Computed values

With DFT (LDA), we obtain for phosphorus at the sulfur position (P_S) in In3Se2S (C2/m) (sublattice concentration 1/6) (remark: doubtful: the cells may differ in a second way, such as a distortion that only some of them made, so their differences needn't come from the stated change) a calculated widest gap near the Fermi level of 0.527 eV. In the lab, undoped Al2SiO5 (kyanite, P-1) shows a band gap of 9.4 eV (300 K, normal-incidence specular reflectance). With DSH, we obtain for Cu substituting for Si (site 2 of 2) in kyanite (Al2SiO5) (P-1) (1 in 8) (remark: doubtful) a calculated widest gap near the Fermi level of 3.435 eV. In experiments on undoped Cu2CdSnSe4 (I-42m), the band gap is 0.89 eV. Calculations on aluminum at the tin position (Al_Sn) in stannite-type Cu2CdSnSe4 (sublattice concentration 1/4) with DFT-HSE06 (remark: doubtful) yield a calculated widest gap near the Fermi level of 0.794 eV. With DFT-HSE06, we obtain for a neutral antimony antisite on the aluminum site (Sb_Al) in ordered Ga0.75Al0.25P0.25Sb0.75 (Pmm2) (periodic cell with 32 atoms) a calculated widest gap near the Fermi level of 0.773 eV and a calculated gap between filled and empty levels of 0.773 eV. Calculations on Ag2CuPTe4 (I-4) with HSEsol yield a calculated widest gap near the Fermi level of 0.612 eV and a calculated gap between filled and empty levels of 0.612 eV. Calculations on iridium at the germanium position (Ir_Ge) in phenacite-type Ge3N4 (sublattice concentration 1/18) with HSE12s yield a calculated widest gap near the Fermi level of 1.902 eV, a calculated gap between filled and empty levels of 1.902 eV, a net spin moment of the cell of 1 μB and a largest spin moment on one atom of 0.411 μB. Calculations on a neutral vacant niobium site (Va_Nb) in Ba2TlNbO6 (R-3) (periodic cell with 40 atoms) with MS0 yield a calculated widest gap near the Fermi level of 1.895 eV and a calculated gap between filled and empty levels of 0.000 eV. Calculations on bromine at the tellurium position (Br_Te) (site 1 of 2) in ordered CuAlS0.5Te1.5 (C2) (sublattice concentration 1/12) with SCAN+rVV10 yield a calculated widest gap near the Fermi level of 1.156 eV and a calculated gap between filled and empty levels of 0.000 eV. When ZnSiAs2 (I-42d) is measured, the band gap is 1.74 eV. With DFT-HSE06, we obtain for chalcopyrite ZnSiAs2 a calculated widest gap near the Fermi level of 1.770 eV and a calculated gap between filled and empty levels of 1.770 eV. Calculations on HfAuAl (F-43m) with DFT-HSE06 yield a calculated widest gap near the Fermi level of 0.932 eV and a calculated gap between filled and empty levels of 0.932 eV. Calculations on cobalt at the vanadium position (Co_V) in TiVCl6 (C2/m) (sublattice concentration 1/4) with HSE03 yield a calculated widest gap near the Fermi level of 1.175 eV, a calculated gap between filled and empty levels of 1.175 eV, a net spin moment of the cell of 0.000 μB and a largest spin moment on one atom of 2.671 μB. Calculations on Ba2CdH6 (I4/mmm) with GW (G0W0@HSE06) yield a calculated widest gap near the Fermi level of 2.516 eV and a calculated gap between filled and empty levels of 2.516 eV. Calculations on lead at the bismuth position (Pb_Bi) (5-fold site) in BiSbSe3 (Pmn21) (sublattice concentration 1/8) with HSE06+D3(BJ) yield a calculated widest gap near the Fermi level of 1.110 eV and a calculated gap between filled and empty levels of 0.000 eV. Calculations on CaCu3O4 (Cmmm) with r²SCAN+D3(BJ) yield a calculated widest gap near the Fermi level of 0.415 eV and a calculated gap between filled and empty levels of 0.415 eV. Experimentally, undoped PtS (P42/mmc) has an optical gap of 0.8 eV (298 K). With TASK, we obtain for In substituting for Pt in PtS (P42/mmc) (1 in 16) a calculated widest gap near the Fermi level of 0.600 eV and a calculated gap between filled and empty levels of 0.000 eV. Calculations on a neutral vacant nitrogen site (Va_N) in LiTiNO (Pmmn) (periodic cell with 32 atoms) with DFT-r2SCAN yield a calculated widest gap near the Fermi level of 1.209 eV and a calculated gap between filled and empty levels of 0.000 eV. With DD-r²SCANH, we obtain for cadmium at the aluminum position (Cd_Al) in K3AlO3 (C2/m) (sublattice concentration 1/4) (remark: doubtful) a calculated widest gap near the Fermi level of 4.032 eV. Calculations on a neutral O vacancy in InSb2O4Br (P4/mmm) (32-atom cell) with TM yield a calculated widest gap near the Fermi level of 0.578 eV and a calculated gap between filled and empty levels of 0.567 eV. Experimentally, undoped ZnSnSb2 (chalcopyrite, I-42d) has a band gap of 0.4 eV (298 K). Calculations on vanadium at the tin position in chalcopyrite ZnSnSb2 (10% V substitution) with DFT-HSE06 (remark: doubtful: the cells may be in different spin or electronic states, so their differences needn't come from the stated change) yield a calculated widest gap near the Fermi level of 0.550 eV. Calculations on carbon at the oxygen position (C_O) (site 3 of 4) in NbVO5 (Pnma) (sublattice concentration 1/20) with DFT-HSE06 yield a calculated widest gap near the Fermi level of 2.143 eV, a calculated gap between filled and empty levels of 2.143 eV, a net spin moment of the cell of 2 μB and a largest spin moment on one atom of 0.886 μB. Calculations on a neutral arsenic antisite on the gallium site (As_Ga) (site 2 of 2) in Ga4Al3As7 (P1) (periodic cell with 42 atoms) with DFT-HSE06 yield a calculated widest gap near the Fermi level of 0.995 eV and a calculated gap between filled and empty levels of 0.995 eV. With DFT-PBEsol, we obtain for Au substituting for Hg in Ag2HgSiS4 (Pmn21) (1 in 4) a calculated widest gap near the Fermi level of 0.693 eV and a calculated gap between filled and empty levels of 0.000 eV. Experimentally, undoped ZnSnAs2 (I-42d) has a band gap of 0.7 eV. Calculations on hafnium at the tin position (Hf_Sn) in chalcopyrite ZnSnAs2 (sublattice concentration 1/8) with PBE0 yield a calculated widest gap near the Fermi level of 1.627 eV and a calculated gap between filled and empty levels of 1.627 eV. With DFT-PBEsol, we obtain for a neutral vacant arsenic site (Va_As) in ordered InP0.5As0.5 (P3m1) (periodic cell with 36 atoms) a calculated widest gap near the Fermi level of 0.265 eV and a calculated gap between filled and empty levels of 0.000 eV. With DFT-HSE06, we obtain for Ge3Si2C3 (Fmm2) a calculated widest gap near the Fermi level of 0.871 eV and a calculated gap between filled and empty levels of 0.871 eV. Calculations on ScIn2AlN4 (R3m) with r²SCAN+rVV10 yield a calculated widest gap near the Fermi level of 2.066 eV and a calculated gap between filled and empty levels of 2.066 eV. Calculations on B substituting for C (site 2 of 2) in Rb2PtC4N4 (C2/c) (1 in 16) with DFT-HSE06 yield a calculated widest gap near the Fermi level of 1.881 eV, a calculated gap between filled and empty levels of 1.767 eV, a net spin moment of the cell of 1 μB and a largest spin moment on one atom of 0.386 μB. Calculations on InGaAl4As6 (P3m1) with r²SCAN+D3(BJ) yield a calculated widest gap near the Fermi level of 1.060 eV and a calculated gap between filled and empty levels of 1.060 eV. Measurements on undoped Rb2ZrCl4Br2 (alloy, Fm-3m) find an optical gap of 3.78 eV (optical band gap). With DFT-HSE06, we obtain for yttrium at the zirconium position (Y_Zr) in Rb2ZrCl4Br2 (C2/m) (sublattice concentration 1/4) a calculated widest gap near the Fermi level of 4.016 eV and a largest spin moment on one atom of 0.139 μB. With DFT-HSE06, we obtain for Nb substituting for V (site 1 of 2) in Zn2V3O8 (C2/m) (1 in 6) a calculated widest gap near the Fermi level of 1.960 eV, a calculated gap between filled and empty levels of 1.960 eV, a net spin moment of the cell of 2 μB and a largest spin moment on one atom of 1.615 μB. With SOGGA11, we obtain for a neutral vacant chlorine site (Va_Cl) (site 3 of 8) in W6PCl17 (Imm2) (periodic cell with 24 atoms) (remark: doubtful: the cells may be in different spin or electronic states, so their differences needn't come from the stated change) a calculated widest gap near the Fermi level of 0.247 eV and a calculated gap between filled and empty levels of 0.000 eV. In experiments on undoped Ag2SeO3 (P21/c), the band gap is 3.72 eV (powder, diffuse reflectance). With DFT-HSE06, we obtain for antimony at the selenium position (Sb_Se) in Ag2SeO3 (P21/c) (sublattice concentration 1/8) a calculated widest gap near the Fermi level of 1.621 eV, a calculated gap between filled and empty levels of 1.525 eV, a net spin moment of the cell of 1 μB and a largest spin moment on one atom of 0.439 μB.